hydrogen in Pa-3, under an applied pressure of 2 GPa | HSE06+D3 (remark: doubtful: two programs disagree under rVV10) | cell volume per atom: 7.4 A^3/atom
ZnCs2Cl5 in P4/mmm | MS-B86bl | cell volume per atom: 37.6 A^3/atom
zinc diarsenide in I4_122 | SCAN | cell volume per atom: 21.1 A^3/atom [lab value: ZnAs2 (P21/c): volume = 23.29 Å³/atom (diffraction)]
InAl2GaP4 in Pmm2 | GGA-PBEsol | cell volume per atom: 21.5 A^3/atom
NiAs-type CuSn, biaxially strained by +2% in the (0001) plane | rev-vdW-DF2 | cell volume per atom: 19.5 A^3/atom [lab value: unstrained CuSn (P63/mmc): volume = 19.33 Å³/atom (diffraction)]
PtMn3As in P-4m2 | r²SCAN | cell volume per atom: 19.6 A^3/atom
SnPtSb in Pmn2_1 | r²SCAN+rVV10 | cell volume per atom: 23.2 A^3/atom
VGeP in P4/nmm | PET-MAD-S 1.6 (machine-learned potential) | cell volume per atom: 14.3 A^3/atom
Mn2CaO5 in Pmmn | PET-OMat-S (machine-learned potential) | cell volume per atom: 12.5 A^3/atom
NiMg2O3 in Immm, uniaxially strained by -1.5% along [100] | rigid-ion Morse (force field) | cell volume per atom: 9.3 A^3/atom
Zn2SiGeSb4 in I-4 | GGA-PBEsol | cell volume per atom: 27.6 A^3/atom
RhAuCu4 in F-43m | GGA-PBEsol | cell volume per atom: 12.6 A^3/atom
BiMgK in P4/nmm, under an applied pressure of 8 GPa | r²SCAN | cell volume per atom: 27.2 A^3/atom
Al2AgLiTe3Se in Cm | HSE | cell volume per atom: 28.4 A^3/atom
V3PdCu in Fmm2 | r²SCAN+SOC | cell volume per atom: 13.2 A^3/atom
ZnSrC2O6 in R-3, biaxially strained by +1.5% in the (10-10) plane | BEEF-vdW | cell volume per atom: 12.4 A^3/atom
IrCa2B in R3m | GGA-PBEsol | cell volume per atom: 22.1 A^3/atom
Zn4CuAg in P4/mmm | DFT-LDA | cell volume per atom: 15.9 A^3/atom
Sr3SSe2 in P-3m1, under an applied pressure of 2 GPa | r²SCAN | cell volume per atom: 28.6 A^3/atom
LiCoNiGe in F-43m | HSE | cell volume per atom: 10.7 A^3/atom
Y2Ru2Ga in Immm | r²SCAN | cell volume per atom: 20.0 A^3/atom
Pt3Ir6ZrHf2 in C2/m, biaxially strained by +1.5% in the (001) plane | MS-B86bl | cell volume per atom: 15.6 A^3/atom
ZrHgCu2Se2Te2 in Fmm2, biaxially strained by +1% in the (100) plane | DFT-LDA | cell volume per atom: 25.9 A^3/atom
Bi2V2ZrSc in I4mm | PET-OMAD-S (machine-learned potential) | cell volume per atom: 20.2 A^3/atom